| Formula | Symmetry | Case | Theory | Remark | Result | measured |
|---|---|---|---|---|---|---|
| Ti₂P₃I₃ | Pm | on the lattice of Hf2P3I3 | HSE | - | calculated electronic band gap 0.0 eV | - |
| Sn₂GeSe₆ | P3̄1m | +2.4% biaxial strain in the (0001) plane | r2SCAN0 | - | calculated smallest direct gap 2.006 eV | - |
| ZrSi₃O₈ | C2/m | - | GGA-PBEsol | - | calculated electronic band gap 3.0 eV | - |
| CaCo₂CO | Fmmm | at 4 GPa | PET-OMat-S (machine-learned potential) | - | volume 13 A^3/atom | - |
| Co₅Pt₃Ni₂ | P2/m | - | MACE-MPA-0 (machine-learned potential) | - | lowest zone-center optical phonon frequency (negative if imaginary) 76.03 1/cm | - |
| Sr₂CaWO₆ | Pmmn | - | GGA-PBEsol | - | volume 14 A^3/atom | Sr2CaWO6 (P21/c): volume 13.84 Å³/atom (293 K, diffraction) |
| BiSbSe3 | - | sheet | HSE06@PBE | - | calculated smallest direct gap 1.485 eV | - |
| Mg₃Zn₃S₅Se | P3m1 | -2.25% uniaxial strain along [11-20] | GGA-PBE | - | volume 22 A^3/atom | - |
| ordered AlP₀.₅As₀.₅ | P3m1 | - | LDA | - | volume 21 A^3/atom | - |
| ordered Ni₂Ge₀.₅Si₀.₅ | C2/m | - | GGA-PBEsol | - | calculated electronic band gap 0.0 eV | - |
| HfZr3S8 | P-43m | - | SevenNet-0+D3(BJ) (machine-learned potential) | - | volume 20 A^3/atom | - |
| ordered Mg₀.₈Zn₀.₂O | I4/m | -2% biaxial strain in the (001) plane | GGA-PBEsol | - | volume 9 A^3/atom | - |
| In3BN4 | Cm | - | mBJ | - | average electron effective mass 0.17 mₑ | - |
| Co₂Al₁₃Sn | Amm2 | - | GGA-PBEsol | doubtful: it includes the strain energy of another functional's geometry | formation enthalpy 0.0 eV/atom | - |
| ordered W₀.₅Mo₀.₅S₂ | P6̄m2 | - | GW (G0W0 from LDA) | - | calculated electronic band gap 1.3 eV | W0.5Mo0.5S2 (alloy, P63/mmc): band gap 1.4 eV (photoluminescence at ambient conditions) |
| Ag₅CdSn₂ | Pmm2 | - | GGA-PBE | doubtful: it includes the strain energy of another functional's geometry | formation enthalpy 0.0 eV/atom | - |